Compound, Space group, System, Theory, Remark, Result, experiment
Mg3N2, P63/mmc, -, DFT-PBEsol, -, volume 13 Å³ per atom, -
titanium(III) nitride, -, biaxially strained by -2.4% in the (111) plane, hybrid DFT (HSE06), -, "density of states within about 0.2 eV of the Fermi level 0.308 states/eV per atom; mean Fermi velocity 9.402 10⁵ m/s; energy relative to the unstrained cell 22.29 meV/atom; mean in-plane stress, positive in tension -16.41 GPa", -
FrInTe2, P63/mmc, -, r2SCAN+SOC, -, hole mass (harmonic mean over directions) 0.510 m_e, -
Al4CO4, Cmc21, -2% uniaxial strain along [010], PET-MAD-S 1.6 (machine-learned potential), -, volume 12 Å³ per atom, unstrained Al4CO4 (Cmc21): volume = 12.46 Å³/atom (diffraction)
tetragonal copper aluminum dioxide, No. 122, -, DFT (r2SCAN), -, formation energy -2.1 eV per atom, -
tetragonal gold(III) phosphate, No. 82, -, DFT (r2SCAN), -, lowest optical phonon at the zone centre (negative if imaginary) 180.7 cm⁻¹; lattice thermal conductivity along the c axis at 300 K 8.766 W/(m K), -
hexagonal Mg₃Ru, No. 194, -, hybrid DFT (HSE06), -, density of states within about 0.2 eV of the Fermi level 0.413 states/eV per atom, -
Co3Cu, I4/mmm, -, MACE-MPA-0 (machine-learned potential), without LO-TO splitting, highest zone-center phonon frequency 235 cm⁻¹, -
Rb4SSe, R-3m, -, rVV10, without LO-TO splitting, highest zone-center phonon frequency 164 cm⁻¹, -
tetragonal AuCuGa₂Te₄, No. 121, -, WC, doubtful: it includes the strain energy of another functional's geometry, formation energy -0.2 eV per atom, -
trigonal Hf₂NbC₃, No. 164, [0001] axis strained uniaxially by -0.8%, MS-B86bl, -, volume 12 Å³ per atom, -
orthorhombic SnPbGe₂, No. 26, -, MACE-MPA-0 (machine-learned potential), -, shear modulus (Hill average) 17.27 GPa; Young's modulus (Hill average) 45.12 GPa; Poisson's ratio (Hill average) 0.306; longitudinal speed of sound in a polycrystal 3.093 km/s; transverse speed of sound in a polycrystal 1.634 km/s; elastic Debye temperature 174.6 K, -
tetragonal RhPt, No. 129, -, PBEsol+DMFT, -, largest lasting moment of a d shell in the paramagnet 0.190 μB; largest instantaneous moment of a d shell 1.310 μB; mass enhancement of the quasiparticles 1.161, -
tetragonal MgLaPt, No. 129, -, MACE-MPA-0 (machine-learned potential), -, shear modulus (Hill average) 19.94 GPa; Young's modulus (Hill average) 53.80 GPa; elastic constant C11 82.08 GPa; elastic constant C12 61.18 GPa; elastic constant C13 49.87 GPa; elastic constant C33 62.97 GPa, -
monoclinic CuInAg, No. 11, -, DFT-PBEsol, -, mean distance from the Ag site to its 5 nearest neighbours 2.793 Å, -
orthorhombic Ga₄AlP₃As₂, No. 44, -, MACE-MPA-0 (machine-learned potential), without LO-TO splitting, highest zone-center phonon frequency 409 cm⁻¹, -
tetragonal ScGa₄N₅, No. 119, keeping the ScAl₄N₅ lattice, B3PW91, -, calculated band gap 3.8 eV, -
monoclinic InAl₃Ga₃P₄Sb₃, No. 8, biaxially strained by +3% in the (001) plane, DFT-PBEsol, -, lowest optical phonon at the zone centre (negative if imaginary) 36.00 cm⁻¹, -
trigonal MoSiGe, No. 153, -, MACE-MPA-0 (machine-learned potential), -, volume 14 Å³ per atom, -
orthorhombic LaAg₃In₂, No. 65, -, DFT-PBEsol, -, bulk modulus 83 GPa, -
tetragonal SrSc₂In₃, No. 123, keeping the CaSc₂In₃ lattice, DFT-PBEsol, -, "resistivity times mean free path, ρλ (along c) 55.93 10⁻¹⁶ Ω m²", -
monoclinic Zn₆Ta₃VO₁₆, No. 8, -, hybrid DFT (HSE06), -, density 6.590 g/cm³; mean distance to the nearest neighbour 1.866 Å; lattice constant a 11.96 Å; lattice constant b 6.193 Å; lattice constant c 8.451 Å; β of the conventional cell 90.51 °, -
tetragonal WPtAu, No. 129, -, MACE-MPA-0 (machine-learned potential), -, elastic constant C44 41.31 GPa; Poisson's ratio (Hill average) 0.377; longitudinal speed of sound in a polycrystal 3.749 km/s; transverse speed of sound in a polycrystal 1.668 km/s; elastic Debye temperature 219.9 K, -
tetragonal LiCd₂GaS₄, No. 121, "ε_biax = +3% in the (001) plane, all other strains zero", hybrid DFT (HSE06), without LO-TO splitting, highest zone-center phonon frequency 322 cm⁻¹, -
L12-ordered CrPt₃, -, "ε_biax = +2.25% in the (110) plane, all other strains zero", hybrid DFT (HSE06), -, calculated band gap 0.0 eV, -
trigonal Mo₂CrS₂Se₄, No. 156, biaxially strained by -3% in the (0001) plane, LDA+U, not the ground state; doubtful, "energy relative to the unstrained cell 25.93 meV/atom; mean in-plane stress, positive in tension -7.781 GPa", -
monoclinic Pb₂CaMoO₆, No. 12, -, DFT-PBEsol, -, hole mass (harmonic mean over directions) 0.713 m_e; shear modulus (Hill average) 37.23 GPa; Young's modulus (Hill average) 100.1 GPa; Poisson's ratio (Hill average) 0.344; longitudinal speed of sound in a polycrystal 4.511 km/s, -
cubic CuHf₃N₄, No. 221, -, hybrid DFT (HSE06), -, density of states within about 0.2 eV of the Fermi level 0.254 states/eV per atom; shear modulus (Hill average) 151.3 GPa; Young's modulus (Hill average) 381.2 GPa; elastic constant C11 484.2 GPa; elastic constant C12 154.4 GPa; elastic constant C44 142.9 GPa, -
chalcopyrite magnesium silicon arsenide, No. 122, +5.4% [001]/[100] shear strain, DFT-PBEsol, -, lowest optical phonon at the zone centre (negative if imaginary) 71.21 cm⁻¹, -
tetragonal K₃H₂F, No. 139, -, hybrid DFT (HSE06), -, lowest optical phonon at the zone centre (negative if imaginary) 80.82 cm⁻¹, -
CoSi, Pnma, +1% uniaxial strain along [010], hybrid DFT (HSE06), -, lowest optical phonon at the zone centre (negative if imaginary) -171.9 cm⁻¹, -
orthorhombic BaSr₂CaS₄, No. 65, -, r2SCAN+D3(BJ)+SOC, -, hole mass (harmonic mean over directions) 0.571 m_e; energy of mixing from Sr3CaS4 and Ba3CaS4 in the Cmmm structure -2.374 meV/atom, -